VMoB3 [Amm2], 1 + 1 superlattice
functional: DFT-r2SCAN
E_form: -0.63 eV per atom

Ir₂Nb₂SiGe [#187]
functional: r²SCAN+SOC
E_form: -0.68 eV per atom

Hf2CdC [Cmcm]
functional: SOGGA
remark: doubtful: it includes the strain energy of another functional's geometry
E_form: -0.64 eV per atom

Ni₂ZrHfGe₄ [#99]
functional: DFT-PBEsol
E_form: -0.63 eV per atom

Ir₂VTa [#123], 4/4 SL
functional: SOGGA
E_form: -0.52 eV per atom

RhNiTa₂ [#10], 4/4 SL
functional: DFT-HSE06
E_form: -0.33 eV per atom

Sc₃LaP₄ [#65]
functional: DFT-PBEsol
E_form: -1.47 eV per atom

Al₃Pt₂ [#164]
functional: DFT (LDA)
remark: doubtful: it includes the strain energy of another functional's geometry
E_form: -1.03 eV per atom
experiment: formation enthalpy -475 kJ/mol (quoted from the de Boer and Pretorius compilations)

InCuSeS [#81], 2/2 SL
functional: N12
E_form: -0.40 eV per atom

AgCuCs₃I [#123], 1/1 SL
functional: PBEsol+D3(BJ)
remark: doubtful: it includes the strain energy of another functional's geometry
E_form: -0.30 eV per atom

Ga₂Pt₂La [#129]
functional: AM05
remark: doubtful: it includes the strain energy of another functional's geometry
E_form: -0.95 eV per atom

NbTa [#166]
functional: DFT-HSE06
E_form: 0.05 eV per atom

Ni₃Co₂Fe₃Mo₂ [#7], 2/2 SL
functional: DFT-r2SCAN
remark: doubtful: it relaxed to a cell whose proportions differ from the given one's by over 8%
E_form: 0.08 eV per atom

alpha-SnS [#62]
functional: DFT-r2SCAN
remark: doubtful: it includes the strain energy of another functional's geometry
E_form: -0.50 eV per atom
experiment: formation enthalpy -100 kJ/mol (298 K)

L21 SnCo₂Mn
functional: WC
remark: doubtful: it includes the strain energy of another functional's geometry
E_form: -0.11 eV per atom
experiment: formation enthalpy -62.5 kJ/mol (give or take 0.029, at 298 K, by direct synthesis calorimetry)

Co2Al2SiGe [P4/nmm], 2 + 2 superlattice
functional: WC
remark: doubtful: it includes the strain energy of another functional's geometry
E_form: -0.43 eV per atom

In2SbAs [Cm]
functional: LAK
E_form: -0.36 eV per atom

LiNbO3-type ZnGeO₃
functional: DFT-PBEsol
E_form: -1.62 eV per atom

Rh₂HfAsP [#164], 2/2 SL
functional: PET-OMat-S (machine-learned potential)
E_form: -0.76 eV per atom

Pt₂NdSiGe [#107], 1/1 SL
functional: DFT-r2SCAN
E_form: -0.94 eV per atom

Hf3Si [Pm-3n]
functional: DFT-PBEsol
E_form: -0.28 eV per atom

Li2Cd2Ag [P4/m], 1 + 1 superlattice
functional: PET-MAD-S 1.6 (machine-learned potential)
E_form: -0.21 eV per atom

BiAl₃Te₂ [#139]
functional: DFT-r2SCAN
E_form: -0.09 eV per atom

AgPtIr₂Mo₄ [#25]
functional: DFT-PBEsol
E_form: -0.14 eV per atom